Calculated properties

HSE gives F1 N2 Rb2 in C2/m a volume of 22.2 Å³/atom.
vdW-DF-cx predicts that α-germanium(II) selenide has a volume of 23.5 Å³/atom. In experiments on GeSe (Pnma), the volume is 22.57 Å³/atom (diffraction).
rev-vdW-DF2 gives tungsten sulfide tetrachloride in P1̄ a volume of 25.6 Å³/atom. Experimentally, it has a volume of 26.27 Å³/atom (diffraction).
rev-vdW-DF2 predicts that AgZnSn in F-43m has a volume of 21.7 Å³/atom.
r²SCAN predicts that PtRu in R-3m has a volume of 14.4 Å³/atom.
r²SCAN predicts that α-dirubidium telluride has a volume of 46.6 Å³/atom.
SevenNet-l3i5 (machine-learned potential) gives KZrPO5 in C2/c a volume of 14.3 Å³/atom.
DFT-LDA predicts that In1 Pt2 Sr1 Zn1 in I4̄m2 has a volume of 20.3 Å³/atom.
DFT-LDA gives Ga1 Hf1 Ta1 in Ima2 a volume of 17.2 Å³/atom.
PET-OMAD-S (machine-learned potential) predicts that ordered InP₀.₂₅As₀.₇₅ in P4̄m2 has a volume of 27.5 Å³/atom.
r²SCAN gives calcium dioxide in C2/c ((001) in-plane biaxial strain of -1.5%) a volume of 12.2 Å³/atom.
DFT-LDA gives rubidium bisulfide in I4mm a volume of 25.6 Å³/atom.
PBE0-1/3 predicts that CaTi2O4-type magnesium aluminium oxide has a volume of 8.4 Å³/atom. Measurements on MgAl2O4 (Fd-3m) find a volume of 9.45 Å³/atom (diffraction).
OFR2 predicts that TiGe in P4/mmm has a volume of 15.5 Å³/atom.
GFN1-xTB (tight binding) gives titanium(IV) selenide in I4₁/amd (remark: doubtful: it relaxed to a cell whose proportions differ from the given one's by over 8%) a volume of 22.9 Å³/atom. In the lab, TiSe2 (P-3m1) shows a volume of 21.60 Å³/atom (diffraction).
GGA-PBEsol gives ordered CdSe₀.₈Te₀.₂ in R3m a volume of 29.3 Å³/atom.